Calculated properties

compound; space group; case; theory; remark; result; measured
CdZn3S2Se2; Amm2; -; r²SCAN; -; "ρ_calc 4.891 g cm⁻³; average nearest-neighbor distance 2.406 Å; cell parameter a 3.970 Å; b 8.021 Å; cell parameter along the c axis 11.31 Å; mean Cd-site bond distance (CN = 4) 2.551 Å"; -
MgMnNi4Au2N2; I4/mmm; -; optPBE-vdW; not the ground state; "average DOS within approximately ±0.4 eV of the Fermi level 0.634 states/eV per atom; spin polarisation in the vicinity of the Fermi level -9.44 %; Hill-averaged shear modulus GH 60.91 GPa; Hill Young's modulus EH 162.7 GPa; max. Γ phonon freq. (computed cell) 592.6 cm⁻¹; largest single-site spin moment (m_max) 3.185 μB"; -
Nb5Mo3; P4/mmm; -; optB86b-vdW; -; average volume per atom 17.0 Å³/atom; -
MgLi2SiTe4; I-42m; -; GGA-PBEsol; -; average volume per atom 29.6 Å³/atom; -
Na2LiRhH6; P-3m1; -; AM05; -; Debye temperature derived from elastic moduli 357.4 K; -
zinc blende indium(III) antimonide; -; +1% strain applied along the [110] axis; HISS; -; "calculated smallest direct gap 0.680 eV; strain energy 0.805 meV atom⁻¹; stress along the uniaxial loading direction (positive for tension) 0.765 GPa"; unstrained InSb (ZnS type, F-43m): band gap = 0.17 eV (298 K)
In2Al3As5; I-4m2; -; PET-OMAD-S (machine-learned potential); -; bulk elastic modulus 62 GPa; -
CsZnInCl6; P312; -; mTASK; -; electron band mass 2.49 m_0; -
lead(II) tungstate; Cmcm; -; r2SCAN+rVV10; doubtful: it includes the strain energy of another functional's geometry; ΔHf -2.08 eV/atom; PbWO4 (I41/a): formation enthalpy = -1121 kJ/mol, or -1.937 eV/atom (298 K, Kubaschewski's thermochemical tables)
BeCdSeTe; Pmm2; +1.5% (100) biaxial strain; PET-MAD-S 1.6 (machine-learned potential); -; lowest ω_opt(Γ) (< 0 if imaginary) 64.70 cm⁻¹; -
PtNi; R-3m; -; HISS; -; calculated energy band gap 0.00 eV; Pt0.5Ni0.5 (alloy, disordered fcc, Fm-3m): band gap = 0 eV (a metal, no gap)
Cd4S2SeTe; C2/m; -; HSE; -; ΔHf -0.54 eV/atom; -
Ba4Te3S; Pm-3m; -; PET-OMAD-S+D3(BJ) (machine-learned potential); -; average volume per atom 37.9 Å³/atom; -
Lu2Hf2O5Se2; I4/mmm; -; DD-RSH-CAM; -; calculated energy band gap 3.74 eV; -
LaAuCu4; F-43m; -; HSE; without LO-TO splitting; highest optical phonon frequency at Γ 230 cm⁻¹; -
K2BaSrI6; R3; -0.5% (0001) biaxial strain; HSE06+BSE; -; refractive index at 589 nm including excitonic effects 2.000; -